First-principles data

Mn₆Co₅Ga(132) [Cmmm]
functional: r²SCAN
surface energy per unit area: 2.1 J m⁻²

LiScSb(112) [P4/nmm]
functional: r²SCAN+rVV10
surface energy per unit area: 1.0 J m⁻²

PbMg₃Ga₈Sn₄N₁₆ [I-4m2], treated as non-magnetic
functional: r²SCANh
calculated electronic band gap: 0.6 eV

Pb₁₆Ti₁₅RuO₄₈ [I4/mmm]
functional: r²SCANh
calculated electronic band gap: 1.4 eV

Zn₂GeO₄ (zinc germanate) [Pnma]
functional: r²SCAN
density: 4.84 g/cc
formation energy ΔE_cp relative to the most competing phases: 35 meV/atom
E_coh: 4.32 eV/atom
lab value: Zn2GeO4 (hexagonal, R-3): density 4.82 g/cm³

CaH (calcium monohydride) [P4/nmm]
functional: r²SCAN+rVV10
bulk modulus B: 29 GPa

Ba₃Ir₂Zn₇ [I4/mmm]
functional: r²SCAN
density: 6.59 g/cc
formation energy ΔE_cp relative to the most competing phases: 47 meV/atom
E_coh: 2.87 eV/atom
total density of states (TDOS) at E_F: 0.34 per eV per atom

Ba₂PdZn(0001) [R3m]
functional: RPA, on RPBE's structures
CO adsorption energy E_ads calculated within the random-phase approximation (RPA): -0.41 eV

Hf₂N (dihafnium nitride) [P4₂/mnm]
functional: r²SCAN+rVV10
elongation ratio of the Wulff shape: 1.05
particle flatness (Wulff model): 1
fractional area of the dominant set of symmetry-equivalent faces on the Wulff polyhedron: 47 %
Wulff-shape surface energy Σγ_hkl A_hkl/ΣA_hkl: 2.503 J m⁻²
energy of formation for a particle 5 nanometres in size: -1.104 eV/atom
sphericity of the Wulff shape: 0.95

NiRhAl₂ [P4/mmm]
functional: r²SCAN, from the Fermi surface
mean free-carrier plasma frequency ω_pl: 5.34 eV

Th₄GeAs₃ [Pm-3m]
functional: r²SCAN
magnetic moment: 0.0 Bohr magnetons per atom

Y₅Ir₁₉P₁₂ [P-62m]
functional: r²SCAN
elastic shear modulus: 75 GPa
modulus of elasticity: 203 GPa

Pt₃Ge [I4/mcm]
functional: PBEsol
magnetic moment: 0.0 Bohr magnetons per atom

cubic strontium ferrate(IV)
functional: r²SCAN+rVV10
density: 5.72 g/cc
formation energy ΔE_cp relative to the most competing phases: -19 meV/atom
E_coh: 5.44 eV/atom
total density of states (TDOS) at E_F: 0.18 per eV per atom
lab value: density 5.488 g/cm³ (perovskite, from unit-cell volume)

Cs₂HfO₃ [Cmcm]
functional: a fit to the RPA's screening (on r²SCAN's bands)
range-separation parameter μ: 1.32 Å⁻¹

Co5Al [P-62m]
functional: r²SCAN
ΔE_f: -0.1 eV/atom

γ-pentaniobium trisilicide, Fe as a dilute alloying solute
functional: r²SCAN
solution energy of Fe: 0.72 eV
enthalpy of dissolution per Fe atom at saturation: 0.79 eV
volume change per Fe solute atom: -7.0 Å^3

BaPd₃S₄ [Pm-3n]
functional: r²SCAN+rVV10
density: 6.09 g/cc
formation energy ΔE_cp relative to the most competing phases: 118 meV/atom
E_coh: 4.32 eV/atom
total density of states (TDOS) at E_F: 0.14 per eV per atom

Ba₄Sb₂O [I4mm]
functional: r²SCAN+rVV10
density: 5.33 g/cc
formation energy ΔE_cp relative to the most competing phases: -66 meV/atom
E_coh: 4.29 eV/atom

Pd₈Te(301) [I4/mmm]
functional: RPBE
O adsorption energy (RPBE): 1.415 eV
DFT-RPBE OOH adsorption energy: 4.07 eV
E_ads(O) − E_ads(OOH) (RPBE): -2.66 eV

Co₂GaGe₂ [P-3m1]
functional: r²SCAN
remark: +1.65 eV on another face
r2SCAN adsorption energy of H relative to that of CO: 1.32 eV

EuLu2O4 [Pnma]
functional: r²SCAN
elastic shear modulus: 76 GPa
modulus of elasticity: 192 GPa

Eu₂TiO₄ [I4/mmm]
functional: r²SCAN
elongation ratio of the Wulff shape: 1
particle flatness (Wulff model): 1.07
fractional area of the dominant set of symmetry-equivalent faces on the Wulff polyhedron: 30 %
Wulff-shape surface energy Σγ_hkl A_hkl/ΣA_hkl: 1.099 J m⁻²
energy of formation for a particle 5 nanometres in size: -3.243 eV/atom
sphericity of the Wulff shape: 0.92

Hf₃S [Cmcm]
functional: r²SCAN
ΔE_f: -0.8 eV/atom

CdZnSi₂As₄ [I-4], In incorporated on the Si sublattice (In_Si)
functional: the study of a defect (r²SCAN, against HSE06's band edges)
defect formation energy E_f (E_F at midgap, most favorable chemical potentials): 0.14 eV
defect formation energy at mid-gap on the lowest-energy site under the most favorable growth conditions: 0.14 eV

ThCr2Si2-type SmCo₂Si₂(001), treated as non-magnetic
functional: r²SCAN
surface energy per unit area: 1.7 J m⁻²

Y₈Sc₁₈SnN₂₇ [P-3m1]
functional: r²SCANh
magnetic moment: 0.0 Bohr magnetons per atom

VFe₂Be [Fm-3m]
functional: r²SCAN
density: 6.98 g/cc
formation energy ΔE_cp relative to the most competing phases: 135 meV/atom
E_coh: 4.49 eV/atom
total density of states (TDOS) at E_F: 0.71 per eV per atom

BaZrN₂ [P4/nmm]
functional: r²SCANh
calculated electronic band gap: 2.1 eV
lab value: band gap 1.97 eV (polycrystal, optical absorption edge)

Be2TeSe [P-4m2]
functional: r²SCAN+rVV10
magnetic moment: 0.0 Bohr magnetons per atom

Ga3AlO6 [R-3]
functional: r²SCAN
ΔE_f: -2.4 eV/atom

TcIr [P-6m2]
functional: r²SCAN
calculated electronic band gap: 0.0 eV